DFT results

B11 TiCu, under +1.5% shear between [110] and [001]; HSE12s; calculated bandgap: 0.00 eV
Ta2WSi3C6 (No. 156); HSE06; calculated bandgap: 0.00 eV
InGa2Al4P7 (No. 44); GW (G0W0@HSE06); calculated bandgap: 2.14 eV
HfZr2SnTe8 (No. 10); LDA; calculated bandgap: 0.00 eV
CuPS3 (No. 12), C2/m configuration, 57% heteroatomic pairs; HSE06; calculated bandgap: 1.58 eV [measured: CuPS3 (P42/mnm): band gap 2.2 eV (298 K, UV-vis diffuse reflectance)]
C4H5N3Se (P-1), at 4.5 GPa; HISS; calculated bandgap: 4.41 eV
Pb2Zr3O8 (No. 12), (010)-plane biaxial strain: +1.5%, cell clamped out of plane; HSE06; calculated bandgap: 4.59 eV
Ta2WVTe8 (No. 156), (0001) plane strained biaxially by -1.6%; HSE06; calculated bandgap: 0.00 eV
TaZn7 (No. 225), +3% [111] uniaxial strain, lateral dimensions fixed; WC; calculated bandgap: 0.00 eV
In4PAsSb2 (No. 121); HSE06; calculated bandgap: 0.36 eV
Ta3Al (No. 123); WC; calculated bandgap: 0.00 eV [measured: Ta3Al (phase not stated): band gap 0 eV (metallic, no gap)]
Te2I (No. 12), under +4.5% shear between [001] and [010]; LC-ωPBE; calculated bandgap: 5.35 eV [measured: unstrained Te2I (phase not stated): band gap 0.69 eV (single crystal, thermal gap from conductivity, electrical conductivity vs temperature)]